We ran PBEsol+D3(BJ)-ATM on Ca₃PBr₃ [Pm-3m] and found that its computed band gap is 1.42 eV. We ran optB88-vdW on BaCu₂In [R-3m] and found that its computed band gap is 0.00 eV. When Ga₃Al₄P₆Sb [R3m] is calculated with r2SCAN+rVV10 (remark: doubtful: the gap is so narrow that the bands may be crossed or inverted), the computed band gap is 0.12 eV. When InAuNiSn [P3m1] (+1.5% biaxial strain parallel to (11-20)) is calculated with HSE06, the computed band gap is 0.00 eV. We ran PBEsol on BeCdZn2S4 [R3m] (-1.5% biaxial strain in the (0001) plane) and found that its computed band gap is 1.62 eV. When RbScSbH [P3m1] is calculated with HSEsol, the computed band gap is 2.42 eV. We ran N12 on Ga4Te2SeS [R3m] and found that its computed band gap is 0.73 eV. We ran r2SCAN+D3(BJ) on As [C2/m] and found that its computed band gap is 0.00 eV. As measured, As (amorphous) has a band gap of 1.18 eV (300 K). We ran vdW-DF3-opt2 on Si₃C [P-4m2] (under biaxial strain of +1.6% in the (001) plane, other dimensions fixed) and found that its computed band gap is 0.00 eV. When Hf₂N₂O [I4/mmm] is calculated with DD-r2SCANH, the computed band gap is 3.72 eV. When Mg2PN3 [Cmc21] is calculated with r2SCAN0, the computed band gap is 6.18 eV. When Mg2PN3 (Cmc21) is measured, the band gap is 5.0 eV (powder, diffuse reflectance). We ran HSE06 on Mg₃ZnO₄ [C2/m] and found that its computed band gap is 5.13 eV. We ran HSE06 on FeNbO₄ [Cmmm] (remark: not the ground state) and found that its computed band gap is 2.45 eV. Measurements on FeNbO4 (alloy, Pbcn) find a band gap of 2.08 eV (photoelectrochemical spectral response). We ran HSE06 on Ca2RuH6 [Fm-3m] (on the lattice of Sr2RuH6) and found that its computed band gap is 3.61 eV. We ran HISS on Ta₂Al₃ [C2/m] (lattice fixed to that of V₂Al₃) and found that its computed band gap is 0.00 eV. When hcp Ru [P63/mmc] (+1% uniaxial strain along [1-100]) is calculated with HSE06, the computed band gap is 0.00 eV. Measurements on unstrained Ru (hexagonal, P63/mmc) find a band gap of 0 eV (a metal, no gap). When A-type Y₂O₃ [P-3m1] (+1.6% biaxial strain parallel to (0001)) is calculated with LDA, the computed band gap is 3.96 eV. In the lab, unstrained Y2O3 (Ia-3) shows a band gap of 5.6 eV (approximate value). We ran optPBE-vdW on Cs₂AlVTe₄ [C2] and found that its computed band gap is 0.39 eV. We ran rVV10 on GaAl₂P₃ [Pmn2₁] and found that its computed band gap is 1.56 eV. We ran LDA on Mg₃Sc₂Ru [P4/mmm] and found that its computed band gap is 0.00 eV. We ran LDA on Ni₄AuSn₃ [P4/mmm] and found that its computed band gap is 0.00 eV. When CdIn₂GeSb₂As₂ [Fmm2] is calculated with SG4, the computed band gap is 0.00 eV. We ran rVV10 on In3Te4 [R-3m] (-1.5% uniaxial strain along [1-100]) and found that its computed band gap is 0.00 eV. We ran mTASK on AlS [R-3m] (lattice fixed to that of GaS) and found that its computed band gap is 2.46 eV.